| compound | symmetry | system | lab value | functional | average volume per atom [Å³/atom] |
|---|---|---|---|---|---|
| WRe2Al | Fm-3m | - | - | r2SCAN | 14.8 |
| Rb2Ni3Se4 | #69 | - | - | r²SCAN+rVV10 | 24.0 |
| PdCu2H2 | P-3m1 | - | - | r2SCAN | 8.8 |
| KCeNi2As2 | #164 | - | - | r2SCAN | 21.4 |
| CaAgSb | P63mc | - | CaAgSb (Pnma): volume = 24.75 Å³/atom (diffraction) | r2SCAN | 25.0 |
| Pb2CuIn3S7 | #2 | spin polarization neglected | - | r2SCAN | 22.1 |
| ScAl3O3N2 | #160 | - | - | r2SCAN | 10.4 |
| Ti2ReB2 | #127 | - | volume = 11.09 Å³/atom (diffraction) | r2SCAN | 11.1 |
| K7Li4Ca4Au4 | I4/mmm | - | - | r2SCAN | 39.3 |
| rock-salt YP | Fm-3m | - | volume = 22.57 Å³/atom (diffraction) | r²SCAN+rVV10 | 22.7 |
| TlLuSi2O7 | #5 | - | - | r2SCAN | 12.7 |
| Hg3Te2Cl2 | I213 | - | volume = 29.01 Å³/atom (diffraction) | r²SCAN+rVV10 | 28.8 |
| Tl4CaF6 | #148 | - | - | r2SCAN | 21.7 |
| ScRh2In | #225 | - | - | r2SCAN | 16.3 |
| Sn4P3S | Pm-3m | - | - | r2SCAN | 22.1 |
| InSeI | Pnnm | - | InSeI (I41/a): volume = 36.45 Å³/atom (diffraction) | HSE06+D3 | 32.9 |